Computed values

Within r²SCAN, V7Mo3Cr2 (space group I4/mmm) is found to have a Bader volume averaged over V sites of 11.5 Å³, a Bader volume averaged over Mo sites of 18.5 Å³ and a Bader volume averaged over Cr sites of 13.8 Å³.
Within r²SCAN, Ca4Pt (space group I41/amd) is found to have a D(EF) with spin-orbit interaction of 0.62 per eV per atom and a SOC-corrected cohesive energy of 3.18 eV per atom.
NaYO2 (space group R-3m) was studied in r²SCAN, where its atomic volume equals 13.8 Å3/atom. Measurements on NaYO2 (C2/c) find a volume of 13.62 Å³/atom (diffraction).
La2Ru3Al (space group P63/mmc) was studied in r²SCAN, where its DOS(EF) equals 0.73 per eV per atom.